Computed values

Mg2SnS3 in Immm by PBE+D3(BJ) → harmonic average of the effective mass of holes over crystal directions 0.231 m_e
GeSSe, two-dimensional structure, on the lattice of SnSSe by PBE (remark: doubtful) → harmonic average of the effective mass of holes over crystal directions 1.615 m_e
NaLiS2 in P3m1, +1.5% biaxial strain in the (0001) plane, other dimensions held by PBE → harmonic average of the effective mass of holes over crystal directions 1.474 m_e, elastic strain energy 2.179 meV/atom, avg. in-plane stress (+ = tension) 1.146 GPa
4H-tin disulfide by r²SCAN+D3(BJ) → harmonic average of the effective mass of holes over crystal directions 1.392 m_e
WMoTe4, two-dimensional structure, +6% uniaxial strain along a shortest lattice vector by PBE → harmonic average of the effective mass of holes over crystal directions 0.495 m_e, σ_2D (uniaxial, tensile positive) 3.678 N/m
3R-molybdenum disulfide, +1% biaxial strain in the (0001) plane by r2SCAN → harmonic average of the effective mass of holes over crystal directions 0.607 m_e; vs measured: unstrained MoS2 (2H, P63/mmc): hole mass = 0.8 m_e (in the basal plane, 20 K, ARPES)
Lu2ScAlO6 in P4/mmm by PBE (remark: doubtful) → harmonic average of the effective mass of holes over crystal directions 0.688 m_e
Pb4Zr2Sb2O13 in Imm2 by PBEsol → harmonic average of the effective mass of holes over crystal directions 0.888 m_e
rocksalt cesium iodide, -3% biaxial strain in the (001) plane by PBEsol → harmonic average of the effective mass of holes over crystal directions 0.977 m_e, elastic strain energy 10.15 meV/atom, avg. in-plane stress (+ = tension) -1.042 GPa
inverse spinel magnesium gallate in Imma, -2.4% uniaxial strain along [010] by PBE+D3(BJ) (remark: doubtful) → harmonic average of the effective mass of holes over crystal directions 1.615 m_e
SrYGaO4 in I4mm by LDA → harmonic average of the effective mass of holes over crystal directions 1.504 m_e
Cd2MgSe3 in P3m1, +4.5% uniaxial strain along [1-100], other dimensions held by PBEsol → harmonic average of the effective mass of holes over crystal directions 0.220 m_e, elastic strain energy 12.29 meV/atom, uniaxial tensile stress (negative in compression) 3.289 GPa